| crystal | space group | method | result | experiment |
|---|---|---|---|---|
| Na2CrO3 | Cmcm, orthorhombic | r²SCAN+U | computed E_g^dir 1.62 eV | - |
| RhAsS | Pca21, orthorhombic | DFT-HSE06 | computed E_g^dir 2.32 eV | - |
| SrThF6 | P-6m2, hexagonal | PBE0 | computed E_g^dir 8.82 eV; theoretical density 6.48 g/cm^3; ΔE vs. competing phases 81 meV per atom | - |
| AgPbSeF | Cmme, orthorhombic | DFT-HSE06 | computed E_g^dir 2.12 eV | - |
| SrCa2P2 | P-3m1, trigonal | r²SCANh | computed E_g^dir 2.82 eV; theoretical density 2.66 g/cm^3; ΔE vs. competing phases -44 meV per atom | - |
| double perovskite La2CoFeO6 | R-3, rhombohedral | r²SCAN+rVV10 | computed E_g^dir 1.30 eV | - |
| NaP2N4H | P1, triclinic | DFT-HSE06 | computed E_g^dir 6.50 eV; theoretical density 2.80 g/cm^3 | - |
| ZnCrF7 | Imma, orthorhombic | r²SCAN+U | computed E_g^dir 0.64 eV | - |
| β-titanium trichloride | - | r²SCAN+U+rVV10 | computed E_g^dir 1.62 eV | - |
| chalcopyrite AGSe | I-42d, tetragonal | DFT-HSE06 | computed E_g^dir 1.44 eV | band gap 1.83 eV (chalcopyrite, 300 K) |
| LuBiF6 | P21/m, monoclinic | DFT-HSE06 | computed E_g^dir 6.90 eV | - |
| Bi2RhS4Cl | C2/m, monoclinic | DFT-HSE06 | computed E_g^dir 1.57 eV | - |
| ScTi3N5 | Cm | DFT-r2SCAN | computed E_g^dir 1.85 eV | - |
| Na2BO2(OH) | Pnma, orthorhombic | DFT-r2SCAN | computed E_g^dir 4.60 eV | - |
| CsScSe2 | R-3m, rhombohedral | DFT-HSE06 | computed E_g^dir 2.92 eV | - |
| RbK3O2 | P-4m2 | DFT-HSE06 | computed E_g^dir 3.00 eV | - |
| K2Be2O3 | P21/c, monoclinic | DFT-HSE06 | computed E_g^dir 5.29 eV | - |
| Ag5(PO4)Te | P4/nmm, tetragonal | r²SCAN+rVV10 | computed E_g^dir 1.05 eV | - |
| Li13Cr5O18 | Fdd2, orthorhombic | r²SCAN+U+rVV10 | computed E_g^dir 0.64 eV | - |
| Na6BiH2Cl | Pmn21, orthorhombic | DFT-HSE06 | computed E_g^dir 1.95 eV | - |
| Cs2InGaH4 | P21/m, monoclinic | DFT-HSE06 | computed E_g^dir 1.10 eV | - |
| alpha-silver metavanadate | - | DFT-HSE06 | computed E_g^dir 3.36 eV | - |
| Li4O(SO4) | C2, monoclinic | r²SCANh | computed E_g^dir 5.90 eV; theoretical density 2.21 g/cm^3; ΔE vs. competing phases 88 meV per atom | - |
| Cu4TiSe4 | P-42m | DFT-r2SCAN | computed E_g^dir 1.19 eV | Cu4TiSe4 (cubic, sulvanite-related 2x2x2 superstructure, F-43c): smallest direct gap 1.31 eV (powder, diffuse reflectance) |
| Pd3Se2S4 | P-1 | DFT-HSE06 | computed E_g^dir 1.97 eV | - |
| Ca2NiO2Cl2 | I4/mmm, tetragonal | r²SCAN+U+rVV10 | computed E_g^dir 2.51 eV | - |
| lead(II) bromide | P-3m1, trigonal | r²SCAN+rVV10 | computed E_g^dir 2.87 eV | PbBr2 (Pnma): optical gap 3.97 eV (8 K, polarized reflectance) |
| Ba2HgAs2 | Cmc21 | DFT-r2SCAN | computed E_g^dir 0.36 eV | - |
| RbLuCl4 | Pbcn, orthorhombic | r²SCAN+rVV10 | computed E_g^dir 5.89 eV | - |
| AcBO3 | Pnma, orthorhombic | DFT-r2SCAN | computed E_g^dir 5.64 eV | - |
| aluminum selenide | P31, trigonal | HSEsol | computed E_g^dir 2.85 eV; theoretical density 3.97 g/cm^3 | Al2Se3 (wurtzite, P63mc): band gap 3.1 eV (298 K), density 3.9 g/cm³ |
| tantalum oxide dichloride | C2/m, monoclinic | DFT-HSE06 | computed E_g^dir 1.93 eV | - |